First-principles data

InGaSeTe (R3m) by DFT (LDA) -> lowest q = 0 optical phonon frequency ν_opt (minus sign if imaginary) 42.10 1/cm
tetragonal LiInO2, uniaxial [001] strain of -2% by DFT (PBE) -> lowest q = 0 optical phonon frequency ν_opt (minus sign if imaginary) 134.9 1/cm
Hg1 S3 Se2 Zn4 (#160) by PET-MAD-S 1.6+D3(BJ) (machine-learned potential) -> V/N 21.7 Å^3/atom
anatase TiO2 by DFT (r2SCAN) -> V/N 11.5 Å^3/atom [observed: volume = 12.01 Å³/atom (diffraction)]
C1 Hf1 W1 (#62) by MACE-MPA-0 (machine-learned potential) (remark: without LO-TO splitting) -> highest-frequency Γ mode without LO–TO splitting 554 1/cm
Al2 Ge3 N8 Zn3 (#35), under 2.5 GPa by DFT (PBEsol) -> largest N–ligand distance in the first coordination shell 2.164 angstrom, volume strain εV -1.391 %
ThPd2Si2 (I4/mmm), +2.4% biaxial strain in the (001) plane, other dimensions held by SevenNet-l3i5 (machine-learned potential) -> energy relative to the unstrained structure 18.82 meV per atom, mean in-plane stress (negative in compression) 6.543 GPa
Li2 Mg1 Sn1 (#225), in the unit cell of Li2MgPb by DFT (PBEsol) -> lowest q = 0 optical phonon frequency ν_opt (minus sign if imaginary) 137.6 1/cm